DFT results

compound, space group, method, remark, result, experiment
MnAl₃, #62, DFT (r2SCAN), -, maximum atomic magnetic moment μ_max 2.83 μB; volume magnetization μ0M 0.00 T; magnitude of the spin polarization at the Fermi level 0.00 %; energy of the lowest non-ferromagnetic order relative to the ferromagnetic state -110 meV per magnetic atom, -
zinc chromite, #227, DFT (r2SCAN), -, maximum atomic magnetic moment μ_max 2.40 μB; volume magnetization μ0M 0.00 T; energy of the lowest non-ferromagnetic order relative to the ferromagnetic state -38 meV per magnetic atom, -
CuAl2-type Zr₂Fe, -, DFT (r2SCAN), -, maximum atomic magnetic moment μ_max 2.26 μB; volume magnetization μ0M 0.32 T; magnitude of the spin polarization at the Fermi level 29 %; energy of the lowest non-ferromagnetic order relative to the ferromagnetic state 16 meV per magnetic atom, -
Sr₂Ti₂Sb₂OF₂, #139, DFT (r2SCAN), -, maximum atomic magnetic moment μ_max 0.54 μB; volume magnetization μ0M 0.00 T; magnitude of the spin polarization at the Fermi level 0.00 %; energy of the lowest non-ferromagnetic order relative to the ferromagnetic state -30 meV per magnetic atom, -
SrNi₅P₂, #71, DFT (r2SCAN), the magnetic order is undecided, maximum atomic magnetic moment μ_max 0.13 μB; volume magnetization μ0M 0.05 T; magnitude of the spin polarization at the Fermi level 13 %; energy of the lowest non-ferromagnetic order relative to the ferromagnetic state 0.0 meV per magnetic atom, -
cubic BaMoO₃, -, DFT (r2SCAN), -, maximum atomic magnetic moment μ_max 0.82 μB; volume magnetization μ0M 0.00 T; magnitude of the spin polarization at the Fermi level 0.00 %; energy of the lowest non-ferromagnetic order relative to the ferromagnetic state -115 meV per magnetic atom, -
Co₃Ni, #194, DFT (r2SCAN), -, maximum atomic magnetic moment μ_max 1.94 μB; volume magnetization μ0M 1.67 T; magnitude of the spin polarization at the Fermi level 48 %; energy of the lowest non-ferromagnetic order relative to the ferromagnetic state 122 meV per magnetic atom, -
MgWRh₂, #225, DFT (r2SCAN), -, maximum atomic magnetic moment μ_max 0.46 μB; volume magnetization μ0M 0.27 T; magnitude of the spin polarization at the Fermi level 28 %; energy of the lowest non-ferromagnetic order relative to the ferromagnetic state 5 meV per magnetic atom, -
KOs₂O₆, #2, DFT (r2SCAN), -, maximum atomic magnetic moment μ_max 0.40 μB; volume magnetization μ0M 0.00 T; magnitude of the spin polarization at the Fermi level 0.00 %; energy of the lowest non-ferromagnetic order relative to the ferromagnetic state -7 meV per magnetic atom, -
Mn₂Ga₃, #83, DFT (r2SCAN), -, maximum atomic magnetic moment μ_max 3.43 μB; volume magnetization μ0M 0.00 T; magnitude of the spin polarization at the Fermi level 0.00 %; energy of the lowest non-ferromagnetic order relative to the ferromagnetic state -84 meV per magnetic atom, -
Tm₁₀In₃Bi₃, #189, DFT (r2SCAN), 4f moments left out; the magnetic order is undecided, maximum atomic magnetic moment μ_max 0.07 μB; volume magnetization μ0M 0.02 T; magnitude of the spin polarization at the Fermi level 14 %; energy of the lowest non-ferromagnetic order relative to the ferromagnetic state 2 meV per magnetic atom, -
PuGaSb₂, #20, DFT (r2SCAN), -, maximum atomic magnetic moment μ_max 5.01 μB; volume magnetization μ0M 0.00 T; magnitude of the spin polarization at the Fermi level 0.00 %; energy of the lowest non-ferromagnetic order relative to the ferromagnetic state -24 meV per magnetic atom, -
Fe₇GaAl₄, #164, DFT (r2SCAN), -, maximum atomic magnetic moment μ_max 2.63 μB; volume magnetization μ0M 1.29 T; magnitude of the spin polarization at the Fermi level 52 %; energy of the lowest non-ferromagnetic order relative to the ferromagnetic state 23 meV per magnetic atom, -
ThNiAs2, P4/nmm, DFT (r2SCAN), the magnetic order is undecided, maximum atomic magnetic moment μ_max 0.24 μB; volume magnetization μ0M 0.04 T; magnitude of the spin polarization at the Fermi level 72 %; energy of the lowest non-ferromagnetic order relative to the ferromagnetic state 0.0 meV per magnetic atom, -
1T-NbTe2, P-3m1, r²SCAN+rVV10, the magnetic order is undecided, maximum atomic magnetic moment μ_max 0.21 μB; volume magnetization μ0M 0.00 T; magnitude of the spin polarization at the Fermi level 0.00 %; energy of the lowest non-ferromagnetic order relative to the ferromagnetic state -2 meV per magnetic atom, -
EuAu₄Si₂, #65, DFT (r2SCAN), -, maximum atomic magnetic moment μ_max 6.75 μB; volume magnetization μ0M 0.00 T; magnitude of the spin polarization at the Fermi level 0.00 %; energy of the lowest non-ferromagnetic order relative to the ferromagnetic state -6 meV per magnetic atom, -
FeGa₄, #229, DFT (r2SCAN), -, maximum atomic magnetic moment μ_max 1.91 μB; volume magnetization μ0M 0.254 T; magnitude of the spin polarization at the Fermi level 66 %; energy of the lowest non-ferromagnetic order relative to the ferromagnetic state 216 meV per magnetic atom, -
B2 TiCo, -, DFT (r2SCAN), -, maximum atomic magnetic moment μ_max 1.40 μB; volume magnetization μ0M 0.39 T; magnitude of the spin polarization at the Fermi level 66 %; energy of the lowest non-ferromagnetic order relative to the ferromagnetic state 84 meV per magnetic atom, -
iron distannide, #140, DFT (r2SCAN), -, maximum atomic magnetic moment μ_max 2.50 μB; volume magnetization μ0M 0.00 T; magnitude of the spin polarization at the Fermi level 0.00 %; energy of the lowest non-ferromagnetic order relative to the ferromagnetic state -63 meV per magnetic atom, "ordered moment 1.7 μB (for Fe, at 5 K)"
Y₂FeCo₂, #71, DFT (r2SCAN), -, maximum atomic magnetic moment μ_max 2.78 μB; volume magnetization μ0M 0.00 T; magnitude of the spin polarization at the Fermi level 0.00 %; energy of the lowest non-ferromagnetic order relative to the ferromagnetic state -38 meV per magnetic atom, -
MnCoAl, I4mm, DFT (r2SCAN), -, maximum atomic magnetic moment μ_max 3.54 μB; volume magnetization μ0M 1.509 T; magnitude of the spin polarization at the Fermi level 100 %; energy of the lowest non-ferromagnetic order relative to the ferromagnetic state 51 meV per magnetic atom, -
Co₅Rh₄, #139, DFT (r2SCAN), -, maximum atomic magnetic moment μ_max 2.18 μB; volume magnetization μ0M 1.438 T; magnitude of the spin polarization at the Fermi level 51 %; energy of the lowest non-ferromagnetic order relative to the ferromagnetic state 130 meV per magnetic atom, -
Fe₄Co₅, #139, DFT (r2SCAN), -, maximum atomic magnetic moment μ_max 3.08 μB; volume magnetization μ0M 2.38 T; magnitude of the spin polarization at the Fermi level 19 %; energy of the lowest non-ferromagnetic order relative to the ferromagnetic state 71 meV per magnetic atom, -
Co6InGe, P4/mmm, DFT (r2SCAN), -, maximum atomic magnetic moment μ_max 2.03 μB; volume magnetization μ0M 1.126 T; magnitude of the spin polarization at the Fermi level 37 %; energy of the lowest non-ferromagnetic order relative to the ferromagnetic state 89 meV per magnetic atom, -
chromia, #167, DFT (r2SCAN), -, maximum atomic magnetic moment μ_max 2.35 μB; volume magnetization μ0M 0.00 T; energy of the lowest non-ferromagnetic order relative to the ferromagnetic state -72 meV per magnetic atom, "ordered moment 2.8 μB (for Cr, 4.2 K)"
kagome Fe₃Sn₂, -, DFT (r2SCAN), -, maximum atomic magnetic moment μ_max 2.64 μB; volume magnetization μ0M 1.04 T; magnitude of the spin polarization at the Fermi level 23 %; energy of the lowest non-ferromagnetic order relative to the ferromagnetic state 10 meV per magnetic atom, "ordered moment 2.02 μB (rhombohedral, for Fe, 4.2 K), net moment 1.26 μB/atom (roughly, at 5 K, by magnetometry, on a single crystal)"
Sc₅In₂Si, #140, DFT (r2SCAN), the magnetic order is undecided, maximum atomic magnetic moment μ_max 0.19 μB; volume magnetization μ0M 0.04 T; magnitude of the spin polarization at the Fermi level 12 %, -
Hf₅VC₃, #12, DFT (r2SCAN), -, maximum atomic magnetic moment μ_max 0.77 μB; volume magnetization μ0M 0.00 T; magnitude of the spin polarization at the Fermi level 0.00 %; energy of the lowest non-ferromagnetic order relative to the ferromagnetic state -23 meV per magnetic atom, -
ZrVGe, #139, DFT (r2SCAN), -, maximum atomic magnetic moment μ_max 1.26 μB; volume magnetization μ0M 0.00 T; magnitude of the spin polarization at the Fermi level 0.00 %; energy of the lowest non-ferromagnetic order relative to the ferromagnetic state -48 meV per magnetic atom, -
MoSi2-type FeAl₂, #139, DFT (r2SCAN), -, maximum atomic magnetic moment μ_max 0.90 μB; volume magnetization μ0M 0.00 T; magnitude of the spin polarization at the Fermi level 0.00 %; energy of the lowest non-ferromagnetic order relative to the ferromagnetic state -18 meV per magnetic atom, -
MAB phase manganese aluminum boride, -, r²SCAN+rVV10, -, maximum atomic magnetic moment μ_max 2.33 μB; volume magnetization μ0M 0.00 T; magnitude of the spin polarization at the Fermi level 0.00 %; energy of the lowest non-ferromagnetic order relative to the ferromagnetic state -112 meV per magnetic atom, "ordered moment 0.71 μB (for Mn, at 1.6 K, by neutron diffraction)"
AcVO₃, #221, DFT (r2SCAN), -, maximum atomic magnetic moment μ_max 1.37 μB; volume magnetization μ0M 0.00 T; magnitude of the spin polarization at the Fermi level 0.00 %; energy of the lowest non-ferromagnetic order relative to the ferromagnetic state -85 meV per magnetic atom, -